First-principles data

## orthorhombic perovskite RbNbO3
PW91 results
cell volume per atom: 14.1 Å³ per atom
lab value: volume = 13.63 Å³/atom (300 K, diffraction)

## La4Bi3 (I-43d)
PET-OMAD-S (machine-learned potential) results
cell volume per atom: 33.2 Å³ per atom

## Fe4B3 (C2/c)
SevenNet-0 (machine-learned potential) results
cell volume per atom: 8.6 Å³ per atom

## Co3Pt2Si10 (I4/mmm)
DFT (r2SCAN) results
cell volume per atom: 13.7 Å³ per atom